{"compound": "BaZnAg3", "space_group": "I4mm", "method": "HISS", "density of states within about 0.2 eV of the Fermi energy [states/eV per atom]": 0.349}
{"compound": "Sn3PtS7Te", "space_group": "R3m", "method": "r2SCAN", "volume per atom [A^3/atom]": 24.4}
{"compound": "YHf2Rh3", "space_group": "P4/mmm", "method": "PET-OMat-S (machine-learned potential)", "bulk modulus B [GPa]": 138}
{"compound": "Ca2Pd3Ga", "space_group": "R-3m", "method": "SevenNet-0 (machine-learned potential)", "Voigt–Reuss–Hill shear modulus [GPa]": 25.92, "VRH Young's modulus [GPa]": 70.95, "C11 [GPa]": 125.7, "C12 [GPa]": 67.18, "C13 [GPa]": 70.04, "C33 [GPa]": 146.4}
{"compound": "BeHgPb2As4", "space_group": "I-42m", "method": "PBEsol", "remark": "without LO-TO splitting", "highest phonon wavenumber at q = 0 (without LO–TO splitting) [cm^-1]": 485}
{"compound": "rutile-type zirconia", "system": "pressurized to 6 GPa", "experimental value": "ZrO2 (P21/c) at ambient pressure: volume 11.88 Å³/atom (diffraction)", "method": "PBEsol", "volume per atom [A^3/atom]": 12.4}
{"compound": "PtSi2", "space_group": "Fm-3m", "method": "HSE12s+SOC", "lowest zone-center optical phonon frequency (negative if imaginary) [cm^-1]": 264.9}
{"compound": "Mg2Sc2Co", "space_group": "I4/mmm", "method": "HISS", "net magnetization [Bohr magnetons per atom]": 0.23}
{"compound": "Mg3Zn3S2Te3Se", "space_group": "Cm", "system": "+2% uniaxial strain along [010]", "method": "PBEsol", "calculated E_gap [eV]": 1.52}
{"compound": "VReSb4", "space_group": "Cm", "method": "PBEsol+DMFT", "maximum long-time d-shell magnetic moment in the paramagnetic phase [μ_B]": 0.424, "largest unscreened (instantaneous) d-shell local moment [μ_B]": 1.988, "quasiparticle mass enhancement": 1.176}
{"compound": "SrMgAg5", "space_group": "I-4m2", "system": "-1.5% strain applied along the [001] axis", "method": "mBEEF", "density of states within about 0.2 eV of the Fermi energy [states/eV per atom]": 0.361}
{"compound": "PtPd2Ga", "space_group": "P4/mmm", "method": "HSE06", "calculated E_gap [eV]": 0.00}
{"compound": "TlVOBr3Cl", "space_group": "P1", "method": "r2SCAN", "calculated E_gap [eV]": 0.49}
{"compound": "MnCo2Pb", "space_group": "Fm-3m", "method": "HSE06", "remark": "doubtful", "E_f [eV atom⁻¹]": 0.03}
{"compound": "TiNbAu", "space_group": "P4/nmm", "system": "+0.8% strain applied along the [100] axis", "method": "PBEsol", "volume per atom [A^3/atom]": 16.8}
{"compound": "PtAl7", "space_group": "Fmmm", "method": "MS-PBEl", "density of states within about 0.2 eV of the Fermi energy [states/eV per atom]": 0.312}
{"compound": "CaPdF6", "space_group": "Fm-3m", "method": "HSE06", "calculated minimum direct band gap [eV]": 4.340}
{"compound": "Ag2SnGeBr6", "space_group": "R3", "system": "-1.5% uniaxial strain along [0001]", "method": "r2SCAN+SOC", "volume per atom [A^3/atom]": 32.3}
{"compound": "Sr2CdSi", "space_group": "Amm2", "method": "HSEsol", "lowest zone-center optical phonon frequency (negative if imaginary) [cm^-1]": 81.79}
{"compound": "CuAgGaBO4", "space_group": "I-4", "method": "PBEsol", "volume per atom [A^3/atom]": 10.3}
{"compound": "Sc3HfTa2P6", "space_group": "C2/m", "method": "HSE06", "density of states within about 0.4 eV of the Fermi energy [states/eV per atom]": 0.280}
{"compound": "As2OS2", "space_group": "P1", "method": "r2SCAN+D3(BJ)", "E_f [eV atom⁻¹]": -0.53}
{"compound": "ZrOsGe", "space_group": "P-62m", "method": "HSE06", "volume per atom [A^3/atom]": 16.4}
{"compound": "VSiSb", "space_group": "P4/nmm", "method": "mBEEF", "E_f [eV atom⁻¹]": -0.31}